First-principles data

Crystal	Space group	Case	measured	Theory	Result
hexagonal Sr3CrSbO3	P6_3/m	-	-	r2SCAN+rVV10	computed E_g^dir 2.39 eV
rhombohedral potassium hexafluoroarsenate(V)	R-3m	-	-	PBE	formation energy -2.42 eV per atom
tetragonal RaTiO3	P4mm	-	-	r2SCANh	V/N 13.8 Å^3/atom
tetragonal SrZnCl4	I4_1/a	-	-	r2SCAN	V/N 25.4 Å^3/atom
Tl2MnCr2O6	C2/c	-	-	r2SCAN+rVV10	computed E_g^dir 1.49 eV
monoclinic Ca3Fe3O8	Cm	-	-	a learned potential, on a structure that the potential relaxed and DFT didn't	mean atomic volume of the structure optimised with a machine-learned potential and not with DFT 11.53 Å^3/atom; E_f (MLIP energy and geometry, not DFT-relaxed) -2.368 eV per atom; MLIP energy above competing phases (MLIP-relaxed structure, no DFT relaxation) 30 meV/atom
Sr2MnTcO6	Fm-3m	-	-	r2SCAN	V/N 11.6 Å^3/atom
LiCoPdF6	Cmmm	-	-	r2SCAN	computed band gap 0.24 eV
monoclinic silver monobromide	C2/m	-	AgBr (Fm-3m): volume = 24.04 Å³/atom (diffraction)	HSE06	V/N 29.5 Å^3/atom
tetragonal LiMn2CuP2	P-4m2	-	-	HSE06	computed E_g^dir 1.75 eV; theoretical density 4.19 g/cc
β-FeP4	C2/c	-	FeP4 (monoclinic, P21/c): density = 4.13 g/cm³ (298 K, X-ray density)	PBE	theoretical density 4.08 g/cc; E_hull (compound itself excluded from the hull) -46 meV/atom; atomisation energy per atom 4.17 eV per atom
monoclinic LaPaN3	C2/m	-	-	r2SCAN	total magnetic moment per atom 0.00 Bohr magnetons per atom
hexagonal MgCrN2	P6_3/mmc	non-spin-polarized	-	r2SCAN	bulk modulus K 260 GPa
tetragonal Gd2MgGa2	P4/mbm	-	-	r2SCAN	largest atomic magnetic moment 7.21 μB; magnetization 0.00 T; absolute value of the spin polarization at E_F 0.0 %; energy gain of the FM state over the most stable alternative spin configuration -28 meV per magnetic atom
shandite-type Co3In2S2	-	-	-	PBE	largest atomic magnetic moment 0.14 μB; magnetization 0.05 T; absolute value of the spin polarization at E_F 37 %; energy gain of the FM state over the most stable alternative spin configuration 1 meV per magnetic atom
rhombohedral Tl2AgI3	R-3	-	-	r2SCAN+rVV10	formation energy -0.59 eV per atom
orthorhombic iron(III) oxide bromide	Pmmn	-	-	r2SCAN+rVV10	computed E_g^dir 1.34 eV
YFeC	P4/mmm	-	-	r2SCAN	formation energy -0.26 eV per atom
orthorhombic FrBeHBr2	P2_12_12_1	-	-	HSE06+D3	V/N 27.4 Å^3/atom
trigonal SrZn2N2	P-3m1	-	band gap = 1.6 eV (powder)	r2SCANh	computed band gap 1.60 eV
monoclinic AlSbOF6	C2/m	-	-	r2SCAN	total magnetic moment per atom 0.00 Bohr magnetons per atom
monoclinic rhodium(III) oxide hydroxide	P2_1/c	-	-	r2SCAN	theoretical density 6.84 g/cc; atomisation energy per atom 4.38 eV per atom
monoclinic CuFe2S3	Cc	-	-	r2SCAN	computed band gap 0.60 eV
tetragonal CaZrNi2Sb2	I-42d	-	-	PBE	theoretical density 6.66 g/cc; E_hull (compound itself excluded from the hull) -46 meV/atom; atomisation energy per atom 4.57 eV per atom
monoclinic CdZn3Te4	Cm	-	-	HSE06	computed E_g^dir 1.88 eV; theoretical density 5.57 g/cc; E_hull (compound itself excluded from the hull) 17 meV/atom
monoclinic La2NiTcO6	P2_1/c	-	-	r2SCAN+U	computed band gap 1.63 eV
rhombohedral Be10Al2C5N2	R3m	-	-	r2SCAN	V/N 7.5 Å^3/atom
tetragonal AgZnF3	P4/mmm	non-spin-polarized	-	r2SCAN+U	formation energy -1.97 eV per atom
cubic CaLaZn2	Fm-3m	-	-	r2SCAN	V/N 25.4 Å^3/atom
cubic Cs2TlCl6	Fm-3m	-	-	r2SCAN+rVV10	total magnetic moment per atom 0.11 Bohr magnetons per atom
trigonal LiBiSe2	P3m1	-	-	HSEsol	computed E_g^dir 1.97 eV; bandgap calculated with spin–orbit coupling (SOC) 1.12 eV; theoretical density 6.05 g/cc; E_hull (compound itself excluded from the hull) 19 meV/atom
orthorhombic Cs2PdI2Cl2	Cmce	-	-	r2SCAN+rVV10	V/N 37.0 Å^3/atom